{"compound": "AlFe₃InSi₃", "space_group": "P-1", "method": "PBEsol0", "remark": "doubtful", "computed E_gap [eV]": 1.5}
{"compound": "GeSeS", "space_group": "P-4m2", "method": "HSE06+D3(BJ)", "computed E_gap [eV]": 0.9}
{"compound": "AlPt₈", "space_group": "I4/mmm", "system": "ε_[001] = -2%, uniaxial", "method": "LDA", "computed E_gap [eV]": 0.0}
{"compound": "Cu2SrCaMg2Si2N6", "space_group": "C2", "method": "HSE06", "computed E_gap [eV]": 2.9}
{"compound": "Ba2SrZr2HfO9", "space_group": "P-3m1", "method": "LDA", "computed E_gap [eV]": 3.3}
{"compound": "MgO₁₆P₄Sn₂Zn", "space_group": "C2/m", "system": "(001) biaxial strain, ε = +3%", "method": "OFR2", "computed E_gap [eV]": 2.7}
{"compound": "α-plumbous oxide", "space_group": "P4/nmm", "method": "HSE06", "computed E_gap [eV]": 1.9, "experimental value": "band gap 1.9 eV (litharge (α, tetragonal))"}
{"compound": "Re₂S₇SeSn₂", "space_group": "P3m1", "method": "LDA", "computed E_gap [eV]": 0.0}
{"compound": "4H-stannic sulfide", "space_group": "P6₃mc", "system": "uniaxially strained by +2% along [11-20], zero transverse strain", "method": "PBEsol+D3", "computed E_gap [eV]": 1.1, "experimental value": "unstrained SnS2 (4-layer polytype, P63mc): band gap 2.22 eV (optical absorption)"}
{"compound": "CdMg4SeTe4", "space_group": "Imm2", "method": "r2SCANh", "computed E_gap [eV]": 2.9}
{"compound": "Ag₂Ge₂Sm", "space_group": "I4/mmm", "system": "(001) biaxial strain, ε = -1%", "method": "PBEsol", "computed E_gap [eV]": 0.0}
{"compound": "C10F8N2", "space_group": "P21/c", "method": "DD-r2SCANH", "computed E_gap [eV]": 6.0}
{"compound": "Cl₄GeLi₂", "space_group": "I4/mmm", "system": "at the lattice parameters of Li₂GeBr₄", "method": "r2SCAN+rVV10", "computed E_gap [eV]": 2.1}
{"compound": "Co₅FeGa₂", "space_group": "I4/mmm", "system": "ε_[100] = +1%, uniaxial", "method": "r²SCAN", "computed E_gap [eV]": 0.0}
{"compound": "Ag₃Y₄Zn", "space_group": "P4/mmm", "method": "MN15-L", "computed E_gap [eV]": 0.0}
{"compound": "β-CCuNS", "space_group": "R3m", "method": "HSE06", "computed E_gap [eV]": 3.5, "experimental value": "band gap 3.6 eV (beta, hexagonal (rhombohedral), powder, UV-visible absorption)"}